Calculated properties

At the r²SCAN level, the (001) face of Sr$_{2}$InTaO$_{6}$ (strontium indium tantalum oxide) [I4/m] shows a surface formation energy of 1.28 J/m2.
At the HSE06 level, CdV$_{2}$O$_{6}$ (cadmium vanadium oxide) [C2/m] shows an average volume per atom of 14.4 A^3/atom. Experiment gives CdV2O6 (C2/m) a volume of 12.01 Å³/atom (diffraction).